LAK predicts that Hf2Zr3Rh (R-3m) has a density of states within about 0.2 eV of the Fermi level of 1.125 states/eV per atom.
rev-vdW-DF2 gives ordered HfS0.5Se1.5 (P-1) (cell parameters taken from Ti2SSe3) a computed band gap of 0.00 eV. In the lab, unstrained HfS0.5Se1.5 (alloy, P-3m1) shows a band gap of 1.35 eV (300 K, optical absorption edge).
AM05 gives ordered Ba0.25Sr0.5Ca0.25O (P4/mmm) a mean electronic relative permittivity of 3.963, a long-wavelength refractive index (mean over directions) of 1.991 and a birefringence (extraordinary less ordinary index) of 0.000.
rev-vdW-DF2 gives carborundum (P-6m2) (-3% [0001] uniaxial strain) a volume of 13.4 Å³/atom. When unstrained SiC (R3m) is measured, the volume is 10.35 Å³/atom (diffraction).
SevenNet-l3i5 (machine-learned potential) gives LiAlSnPbO6 (R3) a volume of 11.5 Å³/atom.
r2SCAN predicts that Sr2MnO2Cl2 (I4/mmm) (-0.8% [001] uniaxial strain) has a volume of 18.5 Å³/atom.
r2SCAN+SOC predicts that ScHfMo4 (F-43m) (at 2.5 GPa) has a density of states within about 0.2 eV of the Fermi level of 0.704 states/eV per atom.
PET-MAD-S 1.6 (machine-learned potential) gives In4As2NP (Cm) a formation energy of -0.18 eV/atom.